Q: What does PBEsol give for the (11-20) surface of trigonal Pb2SSe (No. 156) (10.1 Å thick layer)?
A: The electron affinity is 3.1 eV.

Task: estimate the LDA result for the (010) surface of Ge2N2O (Cmc21) (11.6 Å film).
Answer: electron affinity 5.0 eV

Q: What does r2SCAN+rVV10 give for a two-dimensional crystal of 1T-HfS2 (3-layer)?
A: The electron affinity is 5.2 eV.

Q: What does PBEsol+D3 give for the (100) surface of tetragonal Al2NP (No. 115) (12.4 Å thick layer)?
A: The electron affinity is 4.2 eV.

Q: What does r2SCAN give for a sheet of TiPt2S2Se4 (remark: doubtful)?
A: The electron affinity is 5.0 eV.

Q: What does PBEsol give for a two-dimensional crystal of α-MoCl3 (1 monolayer)?
A: The electron affinity is 4.9 eV.

Task: estimate the rSCAN result for a sheet of InSbTe3 (remark: doubtful).
Answer: electron affinity 5.0 eV

Task: estimate the PBEsol result for the (11-20) surface of wurtzite AlP (No. 186) (17.4 Å thick layer).
Answer: electron affinity 4.0 eV

Task: estimate the HSE06 result for the (010) surface of orthorhombic MgCd3O4 (No. 38) (13.0 Å thick layer).
Answer: electron affinity 4.7 eV

Q: What does LDA give for a two-dimensional crystal of monoclinic SnZrF6 (No. 13) (2-layer)?
A: The electron affinity is 2.6 eV.

Measurements on CdS (P63mc) find an electron affinity of 4.66 eV (photoemission ionisation energy minus band gap).
Task: estimate the PBEsol result for the (10-10) surface of wurtzite CdS (3.6 Å thick layer).
Answer: electron affinity 3.8 eV

Measurements on SiO2 (phase not stated) find an electron affinity of 0.9 eV.
Task: estimate the PBE result for the (0001) surface of alpha-quartz SiO2 (P3121) (7.3 Å film).
Answer: electron affinity 4.8 eV

Task: estimate the PBE+D3 result for the (110) surface of rock-salt RbBr (4.8 Å thick layer).
Answer: electron affinity 1.6 eV

Task: estimate the PBEsol result for a two-dimensional crystal of Bi2Te2S.
Answer: electron affinity 4.9 eV

Task: estimate the PBEsol result for the (100) surface of tetragonal Y2O2Te (No. 139) (7.8 Å thick layer).
Answer: electron affinity 2.0 eV

Task: estimate the LDA result for the (100) surface of orthorhombic SnGe (No. 53) (film thickness: 8.6 Å, termination: H).
Answer: electron affinity 4.1 eV

Q: What does PBEsol give for the (11-20) surface of trigonal Al3NPAs (No. 156) (7.3 Å thick layer)?
A: The electron affinity is 4.1 eV.

Q: What does HSE06 give for the (11-20) surface of trigonal Hg2SSe (No. 156) (8.5 Å thick layer)?
A: The electron affinity is 4.4 eV.

In the lab, KCl (Fm-3m) shows an electron affinity of 0.6 eV (published photoelectric threshold minus luminescence-excitation gap).
Task: estimate the PBE result for the (110) surface of B2 KCl (No. 221) (16.3 Å thick layer).
Answer: electron affinity 1.3 eV

Q: What does r2SCAN give for the (110) surface of zinc-blende SnC (film thickness: 9.0 Å, termination: H)?
A: The electron affinity is 2.6 eV.

Task: estimate the PBEsol result for the (100) surface of monoclinic In3GaTe2Se2 (No. 5) (4.1 Å thick layer).
Answer: electron affinity 4.0 eV

Task: estimate the r2SCAN+rVV10 result for the (010) surface of orthorhombic BaAg2SnSe4 (No. 23) (7.7 Å thick layer).
Answer: electron affinity 4.1 eV

Task: estimate the PBE result for the (110) surface of tetragonal LuNbO4 (No. 141) (10.1 Å thick layer).
Answer: electron affinity 3.5 eV

Task: estimate the r2SCAN result for the (100) surface of AlB2N2P (Imm2) (5.1 Å film).
Answer: electron affinity 4.4 eV